First-principles data

Mg4S2SeTe (P3m1); LDA (remark: doubtful: it includes the strain energy of another functional's geometry); formation energy from the elements: -1.18 eV atom⁻¹
Pb2HgS2Cl2 (C2/m); GGA-PBEsol; formation energy from the elements: -0.66 eV atom⁻¹
HfPtCuIn (F-43m); HSE; mean atomic volume: 16.9 Å^3/atom
CuAsSe4 (I-4); MS-B86bl; density of states N(E) averaged over approximately EF ± 0.2 eV: 0.710 states/eV per atom
Mo3Au5 (Cmmm); PET-OMat-S (machine-learned potential); formation energy from the elements: 0.28 eV atom⁻¹
cadmium dolomite (MgCdC2O6), -4.5% uniaxial strain parallel to [11-20]; MACE-MPA-0 (machine-learned potential); E_strained − E_unstrained: 10.39 meV/atom; σ_uniaxial (tensile > 0): -6.826 GPa
CaCdZnSi2 (I-4m2); HISS; mean atomic volume: 19.9 Å^3/atom
InAsS3Se (P1); GGA-PBEsol; formation energy from the elements: -0.19 eV atom⁻¹
NaSrTiNbO6 (F-43m); GGA-PBEsol (remark: without LO-TO splitting); ω_max(Γ): 884 cm-1
BaSiS3 (C2/m); EV93; average electron effective mass: 0.81 m_e
Ru7Al2 (P-3m1); PET-OMat-S (machine-learned potential); softest optical mode frequency at q = 0 (negative if unstable): 88.24 cm-1
C16H4Br4N4 (P-1), under biaxial strain of +2.4% in the (100) plane; r²SCAN+D3(BJ); mean atomic volume: 13.8 Å^3/atom
HfFeAl5 (P4/mmm); PBEsol+DMFT; highest long-lived on-site d-electron moment in the paramagnetic (PM) phase: 0.182 Bohr magnetons; max. d-shell μ_inst: 1.634 Bohr magnetons; quasiparticle mass enhancement 1/Z: 1.181
AlGeTaO6 (P4_2nm), +3% uniaxial strain parallel to [001]; r²SCAN; harmonic mean of the directional hole effective masses: 1.574 m_e; E_strained − E_unstrained: 11.29 meV/atom; σ_uniaxial (tensile > 0): 12.10 GPa
Heusler MnCo2Ge, under biaxial strain of +1.5% in the (001) plane; HSE; computed band gap: 0.00 eV [lab value: unstrained MnCo2Ge (L21 Heusler, Fm-3m): band gap = 0 eV (metallic, no gap)]
MgZnS2 (P-4m2), under biaxial strain of +0.75% in the (001) plane; DD-r²SCANH; computed band gap: 4.49 eV